Task: estimate the GGA-PBEsol result for CdMoF6 (R-3) (remark: without LO-TO splitting).
Answer: highest optical phonon frequency at Γ 614 1/cm

Q: What does r²SCAN give for orthorhombic PdTi martensite (biaxial ε_∥ = -1.2%, (100) plane)?
A: The DOS within ~0.2 eV of E_F is 1.047 states/eV per atom, the mean Fermi velocity ⟨v_F⟩ is 3.375 10⁵ m/s, the strain energy per atom is 3.056 meV atom⁻¹ and the average of the two in-plane principal stresses (tension taken as positive) is -2.553 GPa.

Experimentally, unstrained Si (diamond cubic, Fd-3m) has a highest zone-centre phonon of 520 cm⁻¹ (single crystal, micro-Raman).
Task: estimate the GGA-PBEsol result for Si (silicon) (Ia-3) (biaxial ε_∥ = +0.5%, (110) plane) (remark: without LO-TO splitting).
Answer: highest optical phonon frequency at Γ 451 1/cm

Q: What does r²SCAN give for intermetallic ReNi8 (I4/mmm)?
A: The mass density is 11.16 g cm⁻³, the mean nearest-neighbour (NN) spacing is 2.466 angstrom, the unit-cell edge length a is 7.426 angstrom, the cell parameter along the c axis is 3.540 angstrom and the mean Re-site bond distance (CN = 12) is 2.478 angstrom.

Q: What does LDA give for InAl2N3 (indium aluminum nitride) (P3m1) (at 1.5 gigapascals)?
A: The mean atomic volume is 11.7 Å3/atom.

Q: What does GGA-PBEsol give for Cd2HgZnSe4 (P-4m2)?
A: The lowest zone-centre optic mode frequency (negative when imaginary) is 21.79 1/cm, the mean phonon thermal conductivity κ_ph at a temperature of 300 K is 1.581 W/(m K), the lattice thermal conductivity perpendicular to the c axis at 300 K is 1.781 W/(m K), the κ_ph ∥ c at 300 K is 1.182 W/(m K) and the isotopically pure lattice thermal conductivity κ_pure at 300 K, averaged over x, y and z is 1.597 W/(m K).

Task: estimate the optB88-vdW result for SnAlSe (tin aluminum selenide) (P4/nmm).
Answer: mean atomic volume 25.0 Å3/atom

Task: estimate the PET-OMat-S (machine-learned potential) result for ScGe2SbTe5 (Cm).
Answer: enthalpy of formation -0.38 eV per atom

Q: What does GGA-PBEsol give for GaInS2Te (Cc)?
A: The polycrystalline transverse sound velocity is 1.647 km s⁻¹ and the Debye temperature from elastic wave velocities is 180.2 K.

Task: estimate the r2SCAN+rVV10 result for VS2 (vanadium disulfide) (Pa-3).
Answer: magnetic moment 1.00 μB per atom

Q: What does GGA-PBEsol give for intermetallic TaRhAuMn (I-4m2)?
A: The mass density is 15.03 g cm⁻³, the mean nearest-neighbour (NN) spacing is 2.732 angstrom, the unit-cell edge length a is 3.863 angstrom, the cell parameter along the c axis is 7.932 angstrom and the mean Au-site bond distance (CN = 12) is 2.756 angstrom.

Task: estimate the TASK result for V (Im-3m) (-1.5% uniaxial strain along [111]) (remark: doubtful: the average over energy may be far from the value at the Fermi level itself, and can even change the other way).
Answer: DOS within ~0.2 eV of E_F 1.592 states/eV per atom

Task: estimate the PET-MAD-S 1.6+D3(BJ) (machine-learned potential) result for Cd4HgSe2Te3 (R3m).
Answer: incompressibility 43 GPa

Task: estimate the GGA-PBEsol result for BaV2O6 (barium metavanadate) (C2/m).
Answer: lowest zone-centre optic mode frequency (negative when imaginary) 68.54 1/cm

Experimentally, MgSiP2 (chalcopyrite, I-42d) has a band gap of 2.34 eV (UV-vis-NIR transmittance).
Q: What does TASK give for MgSiP2 (magnesium silicon phosphide) (Pna2_1)?
A: The calculated electronic band gap is 2.70 eV.

Q: What does Stillinger-Weber (force field) give for Cd2HgSe3 (cadmium mercury selenide) (Cc) (biaxial ε_∥ = +0.75%, (001) plane) (remark: without LO-TO splitting)?
A: The highest optical phonon frequency at Γ is 248 1/cm.

Task: estimate the r²SCAN result for intermetallic Ru5Ir (P-62m).
Answer: enthalpy of formation -0.04 eV per atom

Q: What does PBE0-1/3 give for NaSrP (sodium strontium phosphide) (R-3m)?
A: The calculated electronic band gap is 2.66 eV.

Q: What does MS-PBEl give for YTiN2 (yttrium titanium nitride) (R-3m) (in the YHfN2 lattice)?
A: The DOS within ~0.2 eV of E_F is 0.367 states/eV per atom and the mean Fermi velocity ⟨v_F⟩ is 5.229 10⁵ m/s.

Q: What does HSE06 give for Ba2TaNbO6 (barium tantalum niobium oxide) (Fm-3m)?
A: The calculated electronic band gap is 0.00 eV.

Q: What does GGA-PBEsol give for Mg4RbP2As (P4/mmm)?
A: The elastic tensor component C13 is 9.14 GPa, the elastic tensor component C33 is 42.01 GPa, the elastic tensor component C44 is 4.10 GPa and the Poisson's ratio (Voigt–Reuss–Hill average) is 0.288.

Q: What does PET-OMat-S (machine-learned potential) give for intermetallic Sc3RuAg2 (P4/mmm)?
A: The mean atomic volume is 19.0 Å3/atom.

Q: What does MACE-MPA-0 (machine-learned potential) give for BeHg4Se5 (beryllium mercury selenide) (I-4)?
A: The enthalpy of formation is -0.31 eV per atom.

Task: estimate the r²SCAN result for LaNbS4 (lanthanum niobium sulfide) (I4_1/a).
Answer: directionally averaged hole effective mass (harmonic mean) 1.134 m_e